Formula  Space group  expt.  Method  Remark  Result
BaCa2NBi  P4/mmm, No. 123  -  PBE+D4  doubtful  modulus of rigidity (Hill average) 34.99 GPa; Young's modulus (Voigt–Reuss–Hill average) 84.10 GPa; νH 0.202; polycrystalline longitudinal elastic wave velocity vl 4.214 km s⁻¹; polycrystalline shear wave velocity 2.576 km s⁻¹; Debye temperature ΘD from the average sound velocity 279.7 K
In3AlGa2S2Se4  Cm, No. 8  -  SevenNet-l3i5+D3(BJ) (machine-learned potential)  -  modulus of rigidity (Hill average) 11.79 GPa; Young's modulus (Voigt–Reuss–Hill average) 31.03 GPa; max. Γ phonon freq. (computed cell) 344.8 cm-1; alloy formation enthalpy from the Cm parent compounds In3Ga3S2Se4 and In3Al3S2Se4 1.606 meV atom⁻¹
Ni4As3Bi  Imm2  -  PET-OMat-S (machine-learned potential)  doubtful: it relaxed to a cell whose proportions differ from the given one's by over 8%  modulus of rigidity (Hill average) 35.20 GPa; Young's modulus (Voigt–Reuss–Hill average) 96.00 GPa
Ti3NbCN3  R3m  -  MACE-MPA-0 (machine-learned potential)  -  modulus of rigidity (Hill average) 161.1 GPa; Young's modulus (Voigt–Reuss–Hill average) 403.1 GPa; elastic stiffness coefficient c11 471.4 GPa; elastic stiffness coefficient c12 157.8 GPa; elastic stiffness coefficient c13 182.0 GPa; elastic stiffness coefficient c33 444.8 GPa
Ti3Co3GeSi2  P-6  -  MACE-MPA-0 (machine-learned potential)  -  modulus of rigidity (Hill average) 75.19 GPa; Young's modulus (Voigt–Reuss–Hill average) 198.9 GPa; elastic stiffness coefficient c11 264.9 GPa; elastic stiffness coefficient c12 121.8 GPa; elastic stiffness coefficient c13 166.0 GPa; elastic stiffness coefficient c33 244.1 GPa
Al3Ag  Pm-3m, No. 221  -  MACE-MPA-0 (machine-learned potential)  -  modulus of rigidity (Hill average) 11.09 GPa; Young's modulus (Voigt–Reuss–Hill average) 31.78 GPa; mixing energy relative to Al and Ag in the Fm-3m structure 37.63 meV atom⁻¹; νH 0.432; polycrystalline longitudinal elastic wave velocity vl 4.454 km s⁻¹; polycrystalline shear wave velocity 1.537 km s⁻¹
ordered Na0.5Li0.5TaO3  R3, No. 146  -  SevenNet-l3i5 (machine-learned potential)  -  modulus of rigidity (Hill average) 65.18 GPa; Young's modulus (Voigt–Reuss–Hill average) 161.7 GPa; elastic stiffness coefficient c11 194.2 GPa; elastic stiffness coefficient c12 45.56 GPa; elastic stiffness coefficient c13 63.46 GPa; elastic stiffness coefficient c33 204.2 GPa
BaZrO3  I4/mcm, No. 140  BaZrO3 (Pm-3m): shear modulus 103 GPa, Young's modulus 240.5 GPa (polycrystal, 96% dense, 298 K)  SevenNet-l3i5+D3(BJ) (machine-learned potential)  -  modulus of rigidity (Hill average) 67.77 GPa; Young's modulus (Voigt–Reuss–Hill average) 176.3 GPa; elastic stiffness coefficient c11 248.6 GPa; elastic stiffness coefficient c12 89.32 GPa; elastic stiffness coefficient c13 88.50 GPa; elastic stiffness coefficient c33 301.8 GPa
Ca3GeO  Imma  -  PBEsol  -  modulus of rigidity (Hill average) 36.88 GPa; Young's modulus (Voigt–Reuss–Hill average) 92.46 GPa; νH 0.253; polycrystalline longitudinal elastic wave velocity vl 5.730 km s⁻¹; polycrystalline shear wave velocity 3.294 km s⁻¹; Debye temperature ΘD from the average sound velocity 398.6 K
PdNi2  P-3m1, No. 164  -  PET-OMat-S (machine-learned potential)  -  modulus of rigidity (Hill average) 76.72 GPa; Young's modulus (Voigt–Reuss–Hill average) 202.4 GPa; elastic stiffness coefficient c11 302.9 GPa; elastic stiffness coefficient c12 139.3 GPa; elastic stiffness coefficient c13 115.8 GPa; elastic stiffness coefficient c33 332.8 GPa
NbWSi4  Cmmm, No. 65  -  MACE-MPA-0 (machine-learned potential)  -  modulus of rigidity (Hill average) 164.0 GPa; Young's modulus (Voigt–Reuss–Hill average) 403.3 GPa; νH 0.229; polycrystalline longitudinal elastic wave velocity vl 7.762 km s⁻¹; polycrystalline shear wave velocity 4.600 km s⁻¹; Debye temperature ΘD from the average sound velocity 631.0 K
ordered GaSb0.25P0.75  P-43m, No. 215  -  PET-MAD-S 1.6 (machine-learned potential)  -  modulus of rigidity (Hill average) 43.49 GPa; Young's modulus (Voigt–Reuss–Hill average) 107.8 GPa; alloy formation enthalpy from the F-43m parent compounds GaSb and GaP 66.12 meV atom⁻¹; νH 0.239; Vickers hardness HV from an empirical formula 6.567 GPa; polycrystalline longitudinal elastic wave velocity vl 5.248 km s⁻¹
Hf3N4  I-43d  -  PET-OMat-S (machine-learned potential)  -  modulus of rigidity (Hill average) 30.04 GPa; Young's modulus (Voigt–Reuss–Hill average) 84.29 GPa; elastic stiffness coefficient c11 164.4 GPa; elastic stiffness coefficient c12 134.9 GPa; elastic stiffness coefficient c44 48.21 GPa; νH 0.403
Ti8Mn4BeOs3  Pm-3m  -  PBE  -  modulus of rigidity (Hill average) 68.91 GPa; Young's modulus (Voigt–Reuss–Hill average) 184.5 GPa; alloy formation enthalpy from the Fm-3m parent compounds Ti2MnOs and Ti2MnBe 21.98 meV atom⁻¹; νH 0.339; polycrystalline longitudinal elastic wave velocity vl 5.653 km s⁻¹; polycrystalline shear wave velocity 2.792 km s⁻¹
PdNiSi2  Pmn21, No. 31  -  SevenNet-l3i5 (machine-learned potential)  -  modulus of rigidity (Hill average) 36.03 GPa; Young's modulus (Voigt–Reuss–Hill average) 100.4 GPa
ordered Cs0.5K0.5MgF3  Fm-3m, No. 225  -  PET-MAD-S 1.6 (machine-learned potential)  -  modulus of rigidity (Hill average) 47.34 GPa; Young's modulus (Voigt–Reuss–Hill average) 115.2 GPa; max. Γ phonon freq. (computed cell) 405.6 cm-1; alloy formation enthalpy from the Pm-3m parent compounds KMgF3 and CsMgF3 19.79 meV atom⁻¹; νH 0.217; polycrystalline longitudinal elastic wave velocity vl 5.696 km s⁻¹
ordered W0.5Mo0.5SeTe  Imm2, No. 44  -  PET-MAD-S 1.6+D3(BJ) (machine-learned potential)  -  modulus of rigidity (Hill average) 25.88 GPa; Young's modulus (Voigt–Reuss–Hill average) 63.33 GPa; νH 0.224
CuAu-ordered GaSb0.5As0.5  -  -  PBEsol  -  modulus of rigidity (Hill average) 35.40 GPa; Young's modulus (Voigt–Reuss–Hill average) 88.47 GPa; alloy formation enthalpy from the F-43m parent compounds GaAs and GaSb 31.21 meV atom⁻¹; νH 0.249; polycrystalline longitudinal elastic wave velocity vl 4.406 km s⁻¹; polycrystalline shear wave velocity 2.546 km s⁻¹
Mo12CoPtAl2  Fm-3  -  EAM (force field)  -  modulus of rigidity (Hill average) 100.4 GPa; Young's modulus (Voigt–Reuss–Hill average) 260.7 GPa; max. Γ phonon freq. (computed cell) 336.3 cm-1; alloy formation enthalpy from the Pm-3 parent compounds Mo6PtAl and Mo6CoAl -1.470 meV atom⁻¹
YAl3N4  Cmmm  -  MACE-MPA-0 (machine-learned potential)  -  modulus of rigidity (Hill average) 137.1 GPa; Young's modulus (Voigt–Reuss–Hill average) 340.3 GPa; νH 0.241; polycrystalline longitudinal elastic wave velocity vl 9.317 km s⁻¹; polycrystalline shear wave velocity 5.444 km s⁻¹; Debye temperature ΘD from the average sound velocity 830.7 K
In4As3P  P-43m  -  PBE  doubtful  modulus of rigidity (Hill average) 19.80 GPa; Young's modulus (Voigt–Reuss–Hill average) 52.59 GPa; νH 0.328; Vickers hardness HV from an empirical formula 2.990 GPa; polycrystalline longitudinal elastic wave velocity vl 3.876 km s⁻¹; polycrystalline shear wave velocity 1.960 km s⁻¹
ordered Mg0.25Cd0.25Zn0.5O  Amm2, No. 38  -  PBE  -  modulus of rigidity (Hill average) 29.36 GPa; Young's modulus (Voigt–Reuss–Hill average) 80.50 GPa
ZnCd2Hg3Te6  P1, No. 1  -  MACE-MPA-0 (machine-learned potential)  -  modulus of rigidity (Hill average) 13.82 GPa; Young's modulus (Voigt–Reuss–Hill average) 36.67 GPa; max. Γ phonon freq. (computed cell) 151.6 cm-1; alloy formation enthalpy from the Cm parent compounds ZnHgTe2 and CdHgTe2 1.054 meV atom⁻¹; νH 0.327; polycrystalline longitudinal elastic wave velocity vl 2.885 km s⁻¹
BiAsF10  P4/m, No. 83  -  PBE+D3(BJ)  -  modulus of rigidity (Hill average) 11.79 GPa; Young's modulus (Voigt–Reuss–Hill average) 28.71 GPa; max. Γ phonon freq. (computed cell) 737.9 cm-1; νH 0.217
VCoSi  F-43m, No. 216  -  PBE  -  modulus of rigidity (Hill average) 105.1 GPa; Young's modulus (Voigt–Reuss–Hill average) 266.7 GPa; elastic stiffness coefficient c11 319.6 GPa; elastic stiffness coefficient c12 129.0 GPa
Ti6C5N  C2/m, No. 12  -  PET-OMAD-S (machine-learned potential)  -  modulus of rigidity (Hill average) 160.7 GPa; Young's modulus (Voigt–Reuss–Hill average) 402.0 GPa
ordered Sn0.5Si0.5O2  Cmmm, No. 65  -  rigid-ion Morse (force field)  -  modulus of rigidity (Hill average) 118.3 GPa; Young's modulus (Voigt–Reuss–Hill average) 308.1 GPa; νH 0.302; polycrystalline longitudinal elastic wave velocity vl 8.489 km s⁻¹; polycrystalline shear wave velocity 4.522 km s⁻¹; Debye temperature ΘD from the average sound velocity 696.3 K
WGeSi  C2/m  -  PET-OMAD-S (machine-learned potential)  -  modulus of rigidity (Hill average) 153.9 GPa; Young's modulus (Voigt–Reuss–Hill average) 367.9 GPa; νH 0.195; polycrystalline longitudinal elastic wave velocity vl 6.038 km s⁻¹; polycrystalline shear wave velocity 3.717 km s⁻¹; Debye temperature ΘD from the average sound velocity 505.0 K
Ni12AlGeSi2  I4/mmm, No. 139  -  SevenNet-0 (machine-learned potential)  -  modulus of rigidity (Hill average) 52.52 GPa; Young's modulus (Voigt–Reuss–Hill average) 143.7 GPa; max. Γ phonon freq. (computed cell) 300.2 cm-1; alloy formation enthalpy from the P4/mmm parent compounds Ni6GeSi and Ni6AlSi -3.723 meV atom⁻¹; νH 0.368; polycrystalline longitudinal elastic wave velocity vl 5.557 km s⁻¹
In6Se5S  Cm, No. 8  -  PET-OMat-S+D3(BJ) (machine-learned potential)  -  modulus of rigidity (Hill average) 14.09 GPa; Young's modulus (Voigt–Reuss–Hill average) 36.06 GPa
ordered Mg0.75Zn0.25SiN2  P1, No. 1  -  PET-OMAD-S (machine-learned potential)  -  modulus of rigidity (Hill average) 103.6 GPa; Young's modulus (Voigt–Reuss–Hill average) 260.2 GPa; max. Γ phonon freq. (computed cell) 932.1 cm-1; alloy formation enthalpy from the Pna21 parent compounds MgSiN2 and ZnSiN2 -1.321 meV atom⁻¹; νH 0.256; polycrystalline longitudinal elastic wave velocity vl 9.414 km s⁻¹
ordered Cd0.5Hg0.5Te  P-4m2, No. 115  -  Stillinger-Weber (force field)  -  modulus of rigidity (Hill average) 17.07 GPa; Young's modulus (Voigt–Reuss–Hill average) 45.15 GPa; alloy formation enthalpy from the F-43m parent compounds HgTe and CdTe 0.02 meV atom⁻¹; νH 0.323; polycrystalline longitudinal elastic wave velocity vl 3.059 km s⁻¹; polycrystalline shear wave velocity 1.565 km s⁻¹